First-principles data

| formula | symmetry | system | functional | remark | result | experiment |
|---|---|---|---|---|---|---|
| Pd4Hg3Cd intermetallic | I4/mmm, No. 139 | (100) face | r2SCAN | - | specific surface energy 0.96 J/m2 | - |
| Zn5Al18O32 (zinc aluminum oxide) | R3m, No. 160 | - | HSE06 | - | cell volume per atom 9.5 Å³/atom | - |
| Sr3MoO6 | P21/c | - | r2SCAN | - | density ρ 5.14 g/cm3; energy above the convex hull of competing phases 13 meV atom⁻¹; energy of cohesion 5.67 eV/atom | - |
| Sn3CdAg7GdTe4Se8 | P1, No. 1 | - | r2SCAN | - | calculated electronic band gap 0.33 eV | - |
| Sn7HfMg7GeF48 | P1, No. 1 | - | r2SCAN | - | shear modulus G 27 GPa; elastic modulus 55 GPa | - |
| CaZrN2 (calcium zirconium nitride) | R-3m, No. 166 | - | r2SCAN | - | ΔE_f -1.77 eV/atom | - |
| SnPtGe2As4 | I-42m, No. 121 | (112) face | r²SCAN+rVV10 | - | specific surface energy 0.57 J/m2 | - |
| Sn3Te4 (tin telluride) | R-3m, No. 166 | - | r²SCAN+rVV10 | - | K_0 32 GPa | - |
| Y2CdGa3Ge (yttrium cadmium gallium germanide) | P21/m, No. 11 | - | r2SCAN | - | net magnetization 0.00 Bohr magnetons per atom | - |
| half-Heusler BeLiN | - | - | r2SCAN | - | cell volume per atom 6.8 Å³/atom | BeLiN (P21/c): volume = 8.58 Å³/atom (diffraction) |
| Nb3N5 (niobium nitride) | Cmcm, No. 63 | - | r2SCAN | - | K_0 232 GPa | - |
| tetragonal scheelite bismuth vanadate | - | - | HSE06 | - | density ρ 7.09 g/cm3 | BiVO4 (pucherite, Pbcn): density = 6.69 g/cm³ |
| Li2La6Y2Si6O24(O2) | P-1 | - | r2SCAN | - | K_0 99 GPa | - |
| LiSr4BiTe3 | Pbcm | gap: HSE06, wavelength: 589, thickness: 500 | r²SCAN with independent particles and HSE06's gap, where absorption reaches 1 per μm | 0.39 eV above the gap | photon energy at α = 1 × 10⁴ cm⁻¹ 2.20 eV | - |
| HgCu2GeTe2S2 | Fmm2, No. 42 | H_i | r²SCAN, against HSE06's band edges | - | H⁺ interstitial formation energy at the valence band edge 0.77 eV | - |
| CrRu3 intermetallic | P63/mmc, No. 194 | (0001) face | r2SCAN | - | work function Φ 4.64 eV | - |
| Mn2Co3Ni intermetallic | Cmmm, No. 65 | - | r2SCAN | - | calculated electronic band gap 0.00 eV | - |
| Ti2RhGaLi2O8 | P212121, No. 19 | - | r²SCAN+U | - | K_0 139 GPa | - |
| SrCu3Al2 intermetallic | Cmmm, No. 65 | - | r2SCAN | - | cell volume per atom 17.1 Å³/atom | - |
| NbO5As | Pna21, No. 33 | - | HSE06 | - | calculated electronic band gap 4.39 eV | - |
| V3MoN5 (vanadium molybdenum nitride) | P63mc, No. 186 | - | r2SCAN | - | net magnetization 0.00 Bohr magnetons per atom | - |
| Heusler Ni2TiGa | Fm-3m | - | r2SCAN | - | cell volume per atom 12.4 Å³/atom | volume = 12.71 Å³/atom (diffraction) |
| CaAg7BeAl7Te16 | P2 | - | HSEsol | - | cell volume per atom 30.0 Å³/atom | - |
| rooseveltite (bismuth arsenate) | - | - | r2SCAN | - | calculated electronic band gap 3.95 eV | - |
| AuPt5Ni26Ge29Si2B | Pm, No. 6 | - | r2SCAN | - | K_0 150 GPa | - |
| Ge5SbTe7 | Cm, No. 8 | - | r²SCAN+rVV10 | - | density ρ 6.27 g/cm3; energy above the convex hull of competing phases 59 meV atom⁻¹; energy of cohesion 3.15 eV/atom; density of states at the Fermi level 0.41 per eV per atom | - |
| PbAu2O4 (lead gold oxide) | I41/a, No. 88 | (110) face | r2SCAN | may be polar | specific surface energy 1.07 J/m2 | - |
| PbInCl3 (lead indium chloride) | Pnma, No. 62 | - | r²SCAN+rVV10 | - | K_0 21 GPa | - |
| RuZn5Hg11NaO18 | P1, No. 1 | - | r2SCAN | - | shear modulus G 14 GPa; elastic modulus 38 GPa | - |
| Nb2S (niobium sulfide) | Fmm2, No. 42 | - | r²SCAN+D4 | - | density ρ 7.24 g/cm3; energy above the convex hull of competing phases 8 meV atom⁻¹; density of states at the Fermi level 0.32 per eV per atom | - |
| Al2Ga4AuAg2Li3O12 | C2/m, No. 12 | (110) face | r2SCAN | - | specific surface energy 1.48 J/m2 | - |
| LaZrGe2 (lanthanum zirconium germanide) | P21/m, No. 11 | - | r²SCAN+rVV10 | - | ΔE_f -0.87 eV/atom | - |